Calculated properties

compound  symmetry  measured  theory  result
Al6As5Sb  Pm  -  HSE06 hybrid DFT  computed smallest direct gap 1.565 eV; hole mass (harmonic mean over directions) 0.278 m_e; median energy of the optical transitions 4.990 eV
PtNiCuAl  Pmmm  -  HSE06 hybrid DFT  computed band gap 0.00 eV
tetragonal H4K2Mg  #139  -  DFT (PBEsol)  bulk modulus 25 GPa
trigonal BeMnSeTe  #156  -  DFT-LDA  net moment 1.21 μB/atom
perovskite-type BCeRh3  -  -  CHGNet 0.3.0 (machine-learned potential)  shear modulus (Hill average) 23.41 GPa; Young's modulus (Hill average) 67.67 GPa; elastic constant C11 271.2 GPa; elastic constant C12 172.1 GPa; elastic constant C44 13.42 GPa; Poisson's ratio (Hill average) 0.445
monoclinic AgAsCuO3  #7  -  r2SCAN meta-GGA  energy of formation -0.77 eV/atom
trigonal Cu2LaSi2Y  #164  -  SevenNet-0 (machine-learned potential)  shear modulus (Hill average) 30.36 GPa; Young's modulus (Hill average) 81.46 GPa; elastic constant C11 144.6 GPa; elastic constant C12 74.28 GPa; elastic constant C13 68.83 GPa; elastic constant C33 88.92 GPa
CaV2O6  P-31m  CaV2O6 (C2/m): bulk modulus 49.1 GPa (powder, high-pressure synchrotron X-ray diffraction)  MACE-MPA-0 (machine-learned potential)  bulk modulus 103 GPa